compound; symmetry; case; method; remark; result; observed
Zn2Se3O; Pn-3m; -; MACE-MPA-0 (machine-learned potential); -; highest Γ-point phonon frequency of the simulation cell 205.1 cm^-1; -
BaSrZn2Sn2 (11-20) surface; P-3m1; 4.6 Å thick film; HSE06; doubtful: it includes the strain energy of another functional's geometry; surface energy σ 0.70 J m⁻²; -
Mn2CoGa; F-43m; -; PBEsol+DMFT; -; "largest paramagnetic-state d-shell local moment at long times 3.246 Bohr magnetons; largest unscreened (instantaneous) d-shell local moment 3.478 Bohr magnetons"; -
ScAgGe; P-6m2; (11-20) surface, 4.3 Å film; HSE06; -; computed E_g 0.00 eV; -
TaNbCr3Co; P2/m; -; PBEsol; -; "DOS within ~0.4 eV of E_F 1.324 states/eV per atom; degree of spin polarisation around E_F -0.44 %; largest single-site spin moment (m_max) 0.240 Bohr magnetons"; -
chalcopyrite CuTlS2; -; neutral missing sulfur atom, relative to the pure elements, supercell of 32 atoms; r2SCAN+D3(BJ); -; E_f 1.14 eV; -
Cu2InSe2S (010) surface; Cc; 17.6 Å thick film; r²SCAN; -; "nearest-neighbor distance averaged over all atoms 2.331 Å; height difference between the highest and lowest nuclei in the film 16.09 Å; smallest interatomic separation 2.193 Å"; -
Li2O; Pnma; (001) surface, 8.7 Å film; HSE06; -; computed E_g 3.83 eV; bulk Li2O (Fm-3m): band gap 8.0 eV
Ta5WSn2; P-4m2; -; PBEsol; -; ΔE_f -0.06 eV per atom; -
Ca2Pd2Sn3Ge; Cm; -; r²SCAN; -; "calculated density 6.727 g/cc; nearest-neighbor distance averaged over all atoms 2.802 Å; unit cell dimension a 11.07 Å; lattice parameter b 4.422 Å; c 7.280 Å; lattice angle β of the conventional cell 91.68 °"; -
CsOsNO3; Pnma; -; r²SCAN; -; computed E_g 3.33 eV; -
Ti2Ni9Zn; P4/mmm; neutral nickel-on-zinc antisite, supercell size: 48 atoms; TASK; -; "DOS within ~0.4 eV of E_F 0.644 states/eV per atom; degree of spin polarisation around E_F -45.31 %; net spin magnetic moment per cell 6.324 Bohr magnetons; largest single-site spin moment (m_max) 0.954 Bohr magnetons"; -